DFT results

| crystal | symmetry | system | theory | result | expt. |
|---|---|---|---|---|---|
| theta-TaN | - | at 6 GPa | DFT-PBEsol | lattice constant a 2.910 Å; c-axis length 2.860 Å; mass density 15.44 g/cm3; average nearest-neighbor distance ⟨dNN⟩ 2.206 Å; shortest bond length from Ta to its first coordination sphere 2.206 Å; longest Ta–neighbour distance in the first coordination sphere 2.206 Å | TaN (P-6m2) at ambient pressure: a = 2.938, c = 2.883 Å (diffraction); TaN (phase not stated) at ambient pressure: density 14.1 g/cm³ (X-ray density) |
| Ag5Pb2O6 | P-31m | +4.5% shear strain between [0001] and [11-20] | PET-OMat-S (machine-learned potential) | E(ε) − E(0) 0.970 meV atom⁻¹; σ_shear 0.429 GPa | - |
| B2 ScCu | Pm-3m | - | PET-OMAD-S (machine-learned potential) | longitudinal acoustic velocity (polycrystalline average) 5.152 km/s; transverse sound velocity vt of the polycrystalline aggregate 2.734 km/s; elastic-constant Debye temperature TD 357.1 K | - |
| BaSrZr2O6 | Amm2 | +0.75% uniaxial strain along [010] | PBE0@PBE | calculated smallest direct gap 6.171 eV | - |